Calculated properties

Nb3Co2Au3 in P4mm was studied in DFT (r2SCAN) (remark: the magnetic order is undecided), where its maximum local magnetic moment equals 1.72 μB, its μ_0M_s equals 0.29 T, its magnitude of the spin polarization at the Fermi level equals 0.00 % and its energy by which FM order is favored over the best competing order equals 0.0 meV per magnetic atom. Pb2Mn5O12 in P-1 was studied in r²SCAN+rVV10, where its maximum local magnetic moment equals 2.51 μB, its μ_0M_s equals 0.00 T and its energy by which FM order is favored over the best competing order equals -4 meV per magnetic atom. Within r²SCAN+U, Ba2Sr3V3O13 in P63/m is found to have a maximum local magnetic moment of 0.90 μB, a μ_0M_s of 0.00 T and an energy by which FM order is favored over the best competing order of -4 meV per magnetic atom. Within DFT (r2SCAN), Co4GaAl3 in Im-3m is found to have a maximum local magnetic moment of 0.65 μB, a μ_0M_s of 0.00 T, a magnitude of the spin polarization at the Fermi level of 0.00 % and an energy by which FM order is favored over the best competing order of -8 meV per magnetic atom. Mn6Ga2Al5Sn in P4/nmm was studied in DFT (r2SCAN), where its maximum local magnetic moment equals 3.34 μB, its μ_0M_s equals 0.00 T, its magnitude of the spin polarization at the Fermi level equals 0.00 % and its energy by which FM order is favored over the best competing order equals -41 meV per magnetic atom. LaMgGe in P4/nmm was studied in DFT (r2SCAN), where its maximum local magnetic moment equals 0.30 μB, its μ_0M_s equals 0.13 T, its magnitude of the spin polarization at the Fermi level equals 14 % and its energy by which FM order is favored over the best competing order equals 29.9 meV per magnetic atom. Within DFT (r2SCAN), AlNbReO6 in Cmmm is found to have a maximum local magnetic moment of 0.87 μB, a μ_0M_s of 0.00 T and an energy by which FM order is favored over the best competing order of -163 meV per magnetic atom. Mn6Fe4Ge3Si3 in P-62m was studied in DFT (r2SCAN), where its maximum local magnetic moment equals 3.34 μB, its μ_0M_s equals 1.55 T, its magnitude of the spin polarization at the Fermi level equals 35 % and its energy by which FM order is favored over the best competing order equals 23.8 meV per magnetic atom. Within DFT (r2SCAN), La3CmW6O24 in P1 (remark: the magnetic order is undecided) is found to have a maximum local magnetic moment of 6.45 μB, a μ_0M_s of 0.16 T and an energy by which FM order is favored over the best competing order of 0.0 meV per magnetic atom. Within DFT (r2SCAN), Co2RhPt in P2/m is found to have a maximum local magnetic moment of 2.21 μB, a μ_0M_s of 1.22 T, a magnitude of the spin polarization at the Fermi level of 47 % and an energy by which FM order is favored over the best competing order of 37 meV per magnetic atom. Within r²SCAN+rVV10, Y6Al3O in Cmc21 (remark: the magnetic order is undecided) is found to have a maximum local magnetic moment of 0.07 μB, a μ_0M_s of 0.03 T and a magnitude of the spin polarization at the Fermi level of 9 %. cobalt blue (CoAl2O4) was studied in hybrid DFT (HSE06), where its maximum local magnetic moment equals 2.50 μB, its μ_0M_s equals 0.00 T and its energy by which FM order is favored over the best competing order equals -10 meV per magnetic atom. In the lab, it shows an ordered moment of 1.9 μB (spinel, for Co, collinear, along [001]). CoNi6Pb in P4/nmm was studied in DFT (r2SCAN) (remark: the magnetic order is undecided), where its maximum local magnetic moment equals 1.99 μB, its μ_0M_s equals 0.64 T, its magnitude of the spin polarization at the Fermi level equals 71 % and its energy by which FM order is favored over the best competing order equals 0.0 meV per magnetic atom. Gd8Si8O27 in P1 was studied in DFT (r2SCAN) (remark: the magnetic order is undecided), where its maximum local magnetic moment equals 6.88 μB, its μ_0M_s equals 0.00 T and its energy by which FM order is favored over the best competing order equals -1 meV per magnetic atom. Mg6ZnVO8 in P4/mmm was studied in r²SCAN+U, where its maximum local magnetic moment equals 2.21 μB, its μ_0M_s equals 0.00 T and its energy by which FM order is favored over the best competing order equals -60 meV per magnetic atom. CsTa8Ga2Sb4 in P4/mmm was studied in DFT (r2SCAN) (remark: the magnetic order is undecided), where its maximum local magnetic moment equals 0.14 μB, its μ_0M_s equals 0.04 T and its magnitude of the spin polarization at the Fermi level equals 7 %. Within DFT (r2SCAN), 4H-SrMnO3 is found to have a maximum local magnetic moment of 2.38 μB, a μ_0M_s of 0.00 T and an energy by which FM order is favored over the best competing order of -105 meV per magnetic atom. As measured, SrMnO3 (Pm-3m) has an ordered moment of 2.6 μB (for Mn, 77 K, neutron diffraction). Within DFT (r2SCAN), GdCu8Mg3SbSi4Te3Se12 in Pm (remark: the magnetic order is undecided) is found to have a maximum local magnetic moment of 6.99 μB and a μ_0M_s of 0.11 T. YFe2O5 in Pbam was studied in r²SCAN+U, where its maximum local magnetic moment equals 3.72 μB, its μ_0M_s equals 0.00 T and its energy by which FM order is favored over the best competing order equals -77 meV per magnetic atom. Mo2CoAl3 in P63/mmc was studied in DFT (r2SCAN) (remark: the magnetic order is undecided), where its maximum local magnetic moment equals 0.48 μB, its μ_0M_s equals 0.00 T, its magnitude of the spin polarization at the Fermi level equals 0.00 % and its energy by which FM order is favored over the best competing order equals -2 meV per magnetic atom. Within DFT (r2SCAN), BaSc2Os in P4/nmm is found to have a maximum local magnetic moment of 0.07 μB, a μ_0M_s of 0.00 T, a magnitude of the spin polarization at the Fermi level of 0.00 % and an energy by which FM order is favored over the best competing order of -23.6 meV per magnetic atom. TaFe2Cu3 in P6/mmm was studied in DFT-PBEsol, where its maximum local magnetic moment equals 2.00 μB, its μ_0M_s equals 0.00 T, its magnitude of the spin polarization at the Fermi level equals 0.00 % and its energy by which FM order is favored over the best competing order equals -32 meV per magnetic atom. FeSi22O44(PO4) in P1 was studied in DFT (r2SCAN) (remark: the magnetic order is undecided), where its maximum local magnetic moment equals 3.71 μB, its μ_0M_s equals 0.06 T and its energy by which FM order is favored over the best competing order equals 0.0 meV per magnetic atom. NiRuP in P-62m was studied in DFT (r2SCAN) (remark: the magnetic order is undecided), where its maximum local magnetic moment equals 0.33 μB, its μ_0M_s equals 0.00 T, its magnitude of the spin polarization at the Fermi level equals 0.00 % and its energy by which FM order is favored over the best competing order equals -2 meV per magnetic atom. Within DFT (r2SCAN), Co2VN3 in Imm2 is found to have a maximum local magnetic moment of 1.90 μB, a μ_0M_s of 0.00 T, a magnitude of the spin polarization at the Fermi level of 0.00 % and an energy by which FM order is favored over the best competing order of -117 meV per magnetic atom. beta-Fe2Mo3O12 was studied in r²SCAN+U, where its maximum local magnetic moment equals 4.03 μB, its μ_0M_s equals 0.00 T and its energy by which FM order is favored over the best competing order equals -6.9 meV per magnetic atom. In the lab, Fe2Mo3O12 (monoclinic, P21/c) shows an ordered moment of 4.34 μB (for Fe, 2 K, average over the Fe sites, powder neutron diffraction). Mn2FeCoAl4 in C2/m was studied in DFT (r2SCAN), where its maximum local magnetic moment equals 3.11 μB, its μ_0M_s equals 0.00 T and its magnitude of the spin polarization at the Fermi level equals 0.00 %. Within r²SCAN+U, MnAs2O6 in P-31m is found to have a maximum local magnetic moment of 4.34 μB, a μ_0M_s of 0.00 T and an energy by which FM order is favored over the best competing order of -4 meV per magnetic atom. Sc6Ti10C15 in Im-3m was studied in DFT (r2SCAN) (remark: the magnetic order is undecided), where its maximum local magnetic moment equals 0.02 μB, its μ_0M_s equals 0.03 T and its magnitude of the spin polarization at the Fermi level equals 10 %. Within DFT (r2SCAN), CsSrMnCrN4 in P21 is found to have a maximum local magnetic moment of 2.38 μB, a μ_0M_s of 0.00 T and a magnitude of the spin polarization at the Fermi level of 0.00 %. Within DFT (r2SCAN), Mn2GaC in R-3m is found to have a maximum local magnetic moment of 2.36 μB, a μ_0M_s of 0.00 T, a magnitude of the spin polarization at the Fermi level of 0.00 % and an energy by which FM order is favored over the best competing order of -47 meV per magnetic atom. In the lab, Mn2GaC (P63/mmc) shows an ordered moment of 1.51 μB (film, 150 nm, for Mn, 300 K, neutron diffraction). Within DFT (LDA), Rh3Pd2Be3 in P4/mmm (remark: the magnetic order is undecided) is found to have a maximum local magnetic moment of 0.63 μB, a μ_0M_s of 0.12 T, a magnitude of the spin polarization at the Fermi level of 20 % and an energy by which FM order is favored over the best competing order of 1 meV per magnetic atom.